Computed values

We ran LDA (VWN) on a sheet of VReS4 and found that its calculated E_gap is 1.09 eV.

We ran PBE on GaP (P63mc) (on the lattice of InP) and found that its isotropic shear modulus μ (Hill approximation) is 33.11 GPa, its VRH-averaged elastic modulus E is 62.52 GPa, its C11 is 64.41 GPa, its C12 is -2.58 GPa, its C13 is -5.74 GPa and its C33 is 68.03 GPa. Experiment gives unstrained GaP (F-43m) a shear modulus of 56.5 GPa and a Young's modulus of 142 GPa.

We ran PBEsol on tetragonal BaBrF (P4/nmm, #129) (cell parameters taken from BaFCl) and found that its lowest optical-branch frequency at the BZ center (negative for an imaginary mode) is 78.33 cm^-1, its direction-averaged optical dielectric constant is 3.539, its mean long-wavelength refractive index is 1.881 and its signed birefringence (n_ε − n_ω) is -0.025. Measurements on unstrained BaBrF (P4/nmm) find a refractive index of 1.724 (powder, at 589 nm, along c, grain immersion in white light).

We ran PET-MAD-S 1.6 (machine-learned potential) on tetragonal Al2AsSb (P-4m2, #115) and found that its C44 is 43.85 GPa.

When rhombohedral manganese(II) titanate (R3c, #161) (P = 2.5 GPa) is calculated with MACE-MPA-0 (machine-learned potential), the V/N is 11.2 Å³ per atom. When MnTiO3 (R-3) at ambient pressure is measured, the volume is 10.89 Å³/atom (diffraction).

When anti-NiAs-type niobium mononitride (initially P63/mmc, polymorph 2) is calculated with MACE-MPA-0 (machine-learned potential), the energy relative to the P63/mmc (form 1) phase is -110.3 meV atom⁻¹.

We ran PBE+D3(BJ) on ZnHgI4 (P-4m2) and found that its C13 is 10.27 GPa, its C33 is 16.55 GPa and its C44 is 6.23 GPa.

We ran PET-OMAD-S+D3(BJ) (machine-learned potential) on Sb2As2Se3Te3 (Pm) and found that its formation energy from the elements is -0.07 eV/atom.